Calculated properties

cubic ZrCuF6 (Fm-3m) was studied in r2SCAN (remark: doubtful), where its average nearest-neighbour interatomic distance equals 2.001 angstrom. Within PBEsol, the gadolinium oxide GdO2 (C2/m) is found to have a magnetic moment per atom of 2.33 Bohr magnetons per atom. Within r2SCAN, Fe4Co3 intermetallic (I4/mmm) (pressurized to 16 GPa) is found to have a density of states N(E) averaged over approximately EF ± 0.2 eV of 0.491 states/eV per atom, a spin polarization around the Fermi energy of -50.09 % and a largest single-site spin moment (m_max) of 2.875 μ_B. Within SOGGA, ScFe6Ge4 (R-3m) (spins 120° order) is found to have a magnetic moment per atom of 0.00 Bohr magnetons per atom. rock-salt magnesium monosulfide was studied in r2SCAN, where its formation energy per atom equals -1.70 eV/atom. As measured, it has a formation enthalpy of -348 kJ/mol (niningerite, 298.15 K). TaCrAl6 intermetallic (P4/mmm) was studied in HSE06 (remark: doubtful: it includes the strain energy of another functional's geometry), where its formation energy per atom equals -0.24 eV/atom. NiS2 (nickel disulphide) (P63mc) (uniaxially strained by -3.6% along [11-20]) was studied in rVV10, where its mean atomic volume equals 16.6 Å^3/atom. Experiment gives unstrained NiS2 (Pa-3) a volume of 15.24 Å³/atom (135 K, diffraction). Lu4SbSe3 (I4/mmm) was studied in MACE-MPA-0 (machine-learned potential) (remark: without LO-TO splitting), where its ω_max(Γ) equals 192 cm⁻¹.